DFT results

HSE06 predicts that B-O5Ta2 (C2/c) (-0.5% biaxial strain parallel to (001)) has a theoretical band gap of 4.76 eV. Measurements on unstrained O5Ta2 (phase not stated) find a band gap of 4.0 eV (approximate).

DD-RSH-CAM predicts that Bi2Br2STe (P3m1) (keeping the Bi2STeCl2 lattice) has a theoretical band gap of 1.72 eV.

HSE06 predicts that the zirconium tin oxide ZrSn7O16 (P1) has a theoretical band gap of 2.91 eV.

PBEsol predicts that Bi3GaP4 (Pm) has a theoretical band gap of 0.00 eV.

HLE16 gives Zr2SnS5Se (P3m1) a theoretical band gap of 0.87 eV.

HSE12s predicts that AlGaTe3 (Cc) (-1% biaxial strain in the (100) plane) has a theoretical band gap of 1.20 eV.

DD-RSH-CAM gives the tin selenide SnSe2 (I-42d) (uniaxially strained by -4.5% along [110], zero transverse strain) a theoretical band gap of 2.61 eV. In the lab, unstrained SnSe2 (phase not stated) shows a band gap of 1.0 eV (single crystal, indirect).

PBEsol predicts that ZnRhF6 (R-3) (+2.4% biaxial strain in the (0001) plane, other dimensions held) has a theoretical band gap of 0.00 eV.

evGW@r2SCAN predicts that PSbSnSr2 (P21/m) has a theoretical band gap of 1.14 eV.

HISS gives La6BiSe12 (R-3) a theoretical band gap of 0.00 eV.

PBEsol+DMFT predicts that CoO2Pd delafossite has a theoretical band gap of 0.00 eV. In experiments on CoO2Pd (R-3m), the band gap is 0 eV (delafossite, metallic, no gap).

MS-B86bl predicts that Ge3Si2 (R-3m) has a theoretical band gap of 0.61 eV. Experiment gives Si0.4Ge0.6 (alloy, amorphous) an optical gap of 1.41 eV (film, hydrogenated alloy).

WC gives the copper germanide Cu3Ge (Pm-3m) a theoretical band gap of 0.00 eV.

M06-SX gives SiTe (Cmc21) a theoretical band gap of 1.06 eV. When SiTe (amorphous) is measured, the optical gap is 1.24 eV (mobility edge to mobility edge transition, pump-probe reflectivity).

SCAN0 predicts that rock-salt ClNa (Fm-3m) has a theoretical band gap of 7.75 eV. As measured, it has a band gap of 8.75 eV (at an uncertain temperature).

PBEsol gives CuPdP (P4/nmm) a theoretical band gap of 0.00 eV.

PBEsol predicts that Al3GaPSb3 (Pm) (keeping the GaAl3PAs3 lattice) (remark: doubtful: two programs disagree under PBEsol) has a theoretical band gap of 0.15 eV.

HSE06 predicts that Sc3GaN4 (I4/mmm) (at 2.5 GPa) has a theoretical band gap of 1.61 eV.

HSE06 gives the Au-Pd-Sn compound AuPdSn (P4/nmm) a theoretical band gap of 0.00 eV.

HSE06 predicts that Al4PSb3 (R3m) has a theoretical band gap of 0.96 eV.

HSE06 gives AlIn4P4Sb (Imm2) (+0.75% [010] uniaxial strain) a theoretical band gap of 1.02 eV.

HSE06 predicts that the titanium oxide Ti6O (P-31m) has a theoretical band gap of 0.00 eV.

LDA predicts that the Pt-Ni-Cu-Al compound Pt2NiCuAl2 (R3m) (shear strain of +6.75% between the [1-100] and [11-20] directions) has a theoretical band gap of 0.00 eV.

PBEsol gives Pb5SSe4 (R3m) (keeping the Hg5SSe4 lattice) (remark: doubtful: the gap is so narrow that the bands may be crossed or inverted) a theoretical band gap of 0.04 eV.

HSE06+D3(BJ) gives AlTe (C2/m) a theoretical band gap of 1.09 eV.

HSE06 predicts that Cu3NbS2Te2 (Cmm2) has a theoretical band gap of 1.72 eV.

SCAN+rVV10 gives the La-Ag-Cu-Zn compound LaAgCuZn3 (P-6m2) a theoretical band gap of 0.00 eV.

HISS+SOC predicts that COZr2 (Pmma) (keeping the Zr2CN lattice) has a theoretical band gap of 0.00 eV.

HSE06 gives AgInSe4Si (I-4) a theoretical band gap of 2.28 eV.

r2SCAN+rVV10 gives AsMg2Sb3Sr4 (Cm) a theoretical band gap of 1.23 eV.

HSE06 predicts that the rubidium lutetium indium iodide RbLuIn2I6 (R3) has a theoretical band gap of 3.52 eV.

HISS+SOC predicts that the radium cadmium antimonide RaCd2Sb2 (P-3m1) (pressure: 4 GPa) has a theoretical band gap of 0.70 eV.